Crystal, Space group, Case, Method, Remark, Result, experimental value
monoclinic AlGaAsSb, "Cm, #8", "(010) slab, film thickness 5.3 Å", r²SCAN, -, WF 4.42 eV, -
orthorhombic Al4InAs3Sb2, "Imm2, #44", "(010) slab, film thickness 4.2 Å", PET-OMAD-S (machine-learned potential), -, surface energy σ 0.56 J/m^2, -
4H-SnS2, P63mc, "Au substituting for Sn, 1 in 18", HSE06, doubtful, calculated largest eigenvalue gap in the neighborhood of the Fermi level 0.979 eV, "undoped SnS2 (4-layer polytype, P63mc): band gap = 2.22 eV (optical absorption)"
GaBPAs, R3m, "Sn substituting for Ga, under -1.2% of biaxial strain in the (0001) plane (on the ordered crystal's own axes), 1 in 7", LDA, doubtful: it includes the strain energy of another functional's geometry, ΔE_sub 2.02 eV, -